{"compound": "AlGa3N4", "space_group": "No. 6", "system": "under biaxial strain of -1.5% in the (001) plane", "experiment": "AlGa3N4 (alloy, P63mc): band gap = 3.95 eV (film, 106 nm, 300 K, spectroscopic ellipsometry)", "method": "r²SCAN", "calculated band gap [eV]": 2.97}
{"compound": "ZrHf3O8", "space_group": "No. 115", "system": "under biaxial strain of +3% in the (110) plane", "method": "PBE", "remark": "doubtful", "hole mass (harmonic mean over directions) [m_e]": 1.325}
{"compound": "tetragonal Ni2BaAs2", "system": "+2% strain applied along the [001] axis", "method": "MACE-MPA-0 (machine-learned potential)", "volume [Å³/atom]": 20.3}
{"compound": "Ta2NaCsO6", "space_group": "No. 123", "method": "PBE", "mean electronic relative permittivity": 5.806, "long-wavelength refractive index (mean over directions)": 2.410, "birefringence (extraordinary less ordinary index)": 0.006}
{"compound": "YScAlN3", "space_group": "Imm2", "system": "+2.4% uniaxial strain along [001], other dimensions held", "method": "PBEsol", "mean electron effective mass [m_e]": 0.29}
{"compound": "PdNi2Sn", "space_group": "Fm-3m", "method": "revPBE", "density of states within about 0.2 eV of the Fermi level [states/eV per atom]": 0.671, "mean Fermi velocity [10⁵ m/s]": 5.071}
{"compound": "CuRh", "space_group": "No. 166", "system": "pressurized to 12 GPa", "method": "PBE", "density of states within about 0.2 eV of the Fermi level [states/eV per atom]": 1.253, "mean Fermi velocity [10⁵ m/s]": 3.648, "enthalpy relative to the Cmmm structure [meV/atom]": -101.2}
{"compound": "wurtzite HgTe", "system": "lattice parameters set to CdTe values", "experiment": "unstrained HgTe (zincblende, F-43m): bulk modulus = 43 GPa", "method": "PBE", "bulk modulus [GPa]": 37}
{"compound": "YSc3Ga3N7", "space_group": "R3m", "method": "LDA", "volume [Å³/atom]": 10.6}
{"compound": "HfGeO4", "space_group": "No. 109", "method": "SevenNet-l3i5 (machine-learned potential)", "remark": "without LO-TO splitting", "highest zone-center phonon frequency [cm-1]": 808}
{"compound": "WTe2", "space_group": "No. 160", "method": "rev-vdW-DF2", "bulk modulus [GPa]": 40}
{"compound": "cubic perovskite TiCaO3", "experiment": "TiCaO3 (orthorhombic perovskite, Pnma): smallest direct gap = 3.5 eV (Gamma-Gamma, approximate)", "method": "PBE0", "calculated smallest direct gap [eV]": 4.550}